Computed values

PBE run on Cs3Mo2Cl9 [R3m, rhombohedral] finished: calculated smallest direct gap = 1.50 eV
HSE06 run on CsNa2BP2 [R-3m, rhombohedral] finished: calculated smallest direct gap = 2.36 eV
HSE06 run on Cs2Zn3SnAs4 [Ibam, orthorhombic] finished: calculated smallest direct gap = 0.62 eV
HSE06 run on CsHoCdTe3 [Cmcm, orthorhombic] (remark: 4f levels left out) finished: calculated smallest direct gap = 2.30 eV
HSE06 run on Rb3CuSnO5 [P2_1/m, monoclinic] finished: calculated smallest direct gap = 2.38 eV
r2SCAN+rVV10 run on TlSrF3 [R3c, rhombohedral] finished: calculated smallest direct gap = 4.65 eV
HSE06 run on AcOF [P4/nmm, tetragonal] finished: calculated smallest direct gap = 5.91 eV, density = 8.11 g/cm3, energy relative to the most stable decomposition products = -64 meV/atom; vs lab value: AcOF (CaF2 type, Fm-3m): density = 8.28 g/cm³ (X-ray density from lattice constants, X-ray diffraction)
r2SCAN+rVV10 run on Cs3AlCl6 [C2/m] finished: calculated smallest direct gap = 5.16 eV
HSE06+D3 run on BI3 [P6_3/m, hexagonal] finished: calculated smallest direct gap = 3.64 eV, density = 4.47 g/cm3; vs lab value: density = 3.96 g/cm³ (298 K)
HSE06 run on PrI2Br [Cmcm, orthorhombic] (remark: 4f levels left out) finished: calculated smallest direct gap = 3.18 eV
HSE06 run on Na2ZnS2 [I-42d, tetragonal] finished: calculated smallest direct gap = 3.51 eV
r2SCAN run on CsTaS3 [Pna2_1, orthorhombic] finished: calculated smallest direct gap = 1.33 eV
HSEsol run on KCuCd3S4 [R3m, rhombohedral] finished: calculated smallest direct gap = 1.12 eV, density = 4.53 g/cm3, energy relative to the most stable decomposition products = 5 meV/atom
r2SCAN+rVV10 run on MgIn2Se4 [Cmcm, orthorhombic] finished: calculated smallest direct gap = 1.36 eV
HSEsol run on BaYCuSe3 [P21/m] finished: calculated smallest direct gap = 1.43 eV, density = 5.55 g/cm3, energy relative to the most stable decomposition products = 27 meV/atom
HSE06 run on CuBe2AlSe4 [I-4, tetragonal] finished: calculated smallest direct gap = 3.02 eV, density = 4.56 g/cm3
HSE06 run on KBe2AlF8 [C2/m, monoclinic] finished: calculated smallest direct gap = 9.66 eV
HSE06 run on SrLu2O4 [P2/m, monoclinic] finished: calculated smallest direct gap = 4.50 eV, density = 7.34 g/cm3, energy relative to the most stable decomposition products = 137 meV/atom
HSE06 run on OsAsTe [P2_1/c, monoclinic] finished: calculated smallest direct gap = 1.61 eV
r2SCANh run on Mg5CdS6 [R3, rhombohedral] finished: calculated smallest direct gap = 4.16 eV, density = 2.56 g/cm3, energy relative to the most stable decomposition products = 20 meV/atom
HSE06 run on ZnHfF6 [P312, trigonal] finished: calculated smallest direct gap = 8.98 eV
HSE06 run on Be2NH [Pna2_1, orthorhombic] finished: calculated smallest direct gap = 5.20 eV
HSE06 run on K3Zn(NO3)Cl4 [Pnma, orthorhombic] finished: calculated smallest direct gap = 5.48 eV
HSE06 run on ordered As2Te0.5Se2.5 [P-1, triclinic] finished: calculated smallest direct gap = 1.99 eV, calculated E_g^SOC = 1.83 eV; vs lab value: As2Te0.5Se2.5 (alloy, amorphous): optical gap = 1.13 eV (298 K, photon energy where absorption coefficient is about 8 cm-1, optical transmission)
r2SCAN run on Pb3Br2ClF3 [Cmme, orthorhombic], no spin finished: calculated smallest direct gap = 3.20 eV
HSE06 run on NaZrAsS [R3m, rhombohedral] finished: calculated smallest direct gap = 1.62 eV, density = 4.20 g/cm3, energy relative to the most stable decomposition products = 62 meV/atom
HSE06 run on SnO2 [P2/m, monoclinic] finished: calculated smallest direct gap = 1.45 eV, density = 6.93 g/cm3, energy relative to the most stable decomposition products = 219 meV/atom; vs lab value: SnO2 (rutile, P42/mnm): band gap = 3.8 eV (powder, UV-vis-NIR diffuse reflectance), density = 6.85 g/cm³
HSE06 run on Co2O3 [R-3c, rhombohedral] finished: calculated smallest direct gap = 3.74 eV
PBEsol run on Li7PH4 [I4/mmm] finished: calculated smallest direct gap = 2.11 eV
r2SCAN+rVV10 run on Cr2O5 [Pmmn] finished: calculated smallest direct gap = 1.34 eV
HSE06 run on Na5ScO2F4 [P-3m1, trigonal] finished: calculated smallest direct gap = 6.11 eV
r2SCAN run on Eu2Ti2O7 [C2/m, monoclinic] finished: calculated smallest direct gap = 0.70 eV